Simulation summary

magnesium mercury zinc telluride (Mg2HgZnTe4) in R3m, no. 160; DFT-PBEsol; lowest ω_opt(Γ) (< 0 if imaginary) 19.07 cm^-1; phonon thermal conductivity perpendicular to the c-axis at 300 K 2.630 W/(m·K)
Cu2GaAlS4 in I-42m; DFT-r2SCAN (remark: without LO-TO splitting); highest optical phonon frequency at Γ 447 cm^-1
rubidium barium tin iodide (Rb2BaSnI6) in R3, no. 146; SG4 (remark: doubtful: it includes the strain energy of another functional's geometry); E_form -1.4 eV atom⁻¹
WRuAl intermetallic in P3112, no. 151, at the lattice parameters of WCuAl; DFT-PBEsol; electrical resistivity at 300 K 109 μΩ-cm
vanadium titanium carbide (VTi3C4) in Cmmm, no. 65; DFT-HSE06; E_form -0.9 eV atom⁻¹
cobalt ruthenium silicide (Co2RuSi2) in I4/mmm, no. 139, ε_biax = +2% in the (001) plane; r2SCAN+SOC; density of states within about 0.2 eV of the Fermi energy 0.527 states/eV per atom; maximum site-projected spin moment 1.330 Bohr magnetons; maximum absolute local orbital moment 0.041 Bohr magnetons
SnB2TiO6 in R-3, no. 148, ε_biax = -0.8% in the (11-20) plane; DFT (LDA); computed minimum direct band gap 2.046 eV
Hf2Ni in I4/mcm; DFT-PBEsol; mean atomic volume 17 Å3/atom; vs experimental value: volume 17.95 Å³/atom (diffraction)
Zn4Mg2Se5Te in P3, no. 143; r2SCAN+SOC; E_form -1.0 eV atom⁻¹
SnSiO4 in Cmmm, no. 65, [001]–[010] shear strain: +4.5%; r2SCANh; computed E_gap 3.9 eV
lanthanum gallium telluride (LaGaTe2) in Pmc21, no. 26; DFT-r2SCAN; mean atomic volume 30 Å3/atom
Cd3Zn2S3Se2 in R3m, no. 160; OFR2; effective mass of electrons 0.11 m₀
AuAg intermetallic in R-3m, no. 166; DFT (LDA); mean atomic volume 16 Å3/atom
silver hafnium iodide (Ag2HfI6) in R-3, no. 148, at the lattice parameters of Na2HfI6; DD-r2SCANH; computed E_gap 3.0 eV
ZnSr2BaSi2O8 in P-3m1, no. 164; HSE06+BSE; RI at 589 nm (incl. excitons) 1.907
cesium calcium sulfide (Cs2CaS2) in Ibam, no. 72; DD-PBE0; computed minimum direct band gap 4.909 eV
LuAt3 in Cmcm; rVV10; E_form -1.2 eV atom⁻¹
TaIr2Ni intermetallic in P4/mmm, no. 123; DFT-HSE06; E_form -0.6 eV atom⁻¹
magnesium cadmium zinc sulfide (MgCdZn2S4) in R3m, no. 160, ε_[11-20] = -3.6%, uniaxial; DFT-r2SCAN; computed minimum direct band gap 2.046 eV
AlIn2NSb2 in P3m1, no. 156; HSE12s (remark: without LO-TO splitting); highest optical phonon frequency at Γ 712 cm^-1
hafnium molybdenum titanium nitride (HfMoTi2N4) in Pmm2, no. 25; OFR2; mean atomic volume 10 Å3/atom
CdLiPS4 in I-4, no. 82, at the lattice parameters of LiCdPSe4; DFT-r2SCAN (remark: without LO-TO splitting); highest optical phonon frequency at Γ 517 cm^-1
TaAg2Al3 in P4mm; AM05+SOC; computed E_gap 0.0 eV
GaAl3Te2SeS in Cm, no. 8; OFR2; computed E_gap 1.2 eV